PET-OMAD-S (machine-learned potential) gives 8H-SiC [P63mc] (started as P63mc (form 2)) an E_form of -0.27 eV atom⁻¹. Experiment gives SiC (F-43m) a formation enthalpy of -73.1 kJ/mol (give or take 0.033, at 298 K). DFT-PBEsol predicts that tetragonal C2HfSi [P-4m2] has an E_form of 0.02 eV atom⁻¹. RPBE gives rhombohedral InN4Sc2Y [R-3m] (remark: doubtful: it includes the strain energy of another functional's geometry) an E_form of -1.08 eV atom⁻¹. DFT-PBE predicts that MgGeO2 [R-3m] (remark: doubtful: it includes the strain energy of another functional's geometry) has an E_form of -1.73 eV atom⁻¹. PW91 gives ZrTaC2 [P4/mmm] an E_form of -0.83 eV atom⁻¹. DFT-PBEsol predicts that Ru4Ti3Al [Im-3m] has an E_form of -0.77 eV atom⁻¹. PET-OMAD-S (machine-learned potential) predicts that cubic AlCu2Nb [Fm-3m] has an E_form of -0.07 eV atom⁻¹. DFT-PBE predicts that hexagonal GeMgY [P63/mmc] has an E_form of -0.54 eV atom⁻¹. SevenNet-0 (machine-learned potential) predicts that rhombohedral AsCNaO [R3m] (remark: doubtful: it relaxed to a cell whose proportions differ from the given one's by over 8%) has an E_form of -0.35 eV atom⁻¹. DFT-PBEsol gives cubic Ag3AuMg4 [Im-3m] an E_form of -0.34 eV atom⁻¹. DFT (LDA) gives rhombohedral Ba2BrN [R-3m] (remark: doubtful: it includes the strain energy of another functional's geometry) an E_form of -1.46 eV atom⁻¹. optB88-vdW predicts that tetragonal Ge2Si2TaW [P4/mmm] has an E_form of -0.06 eV atom⁻¹.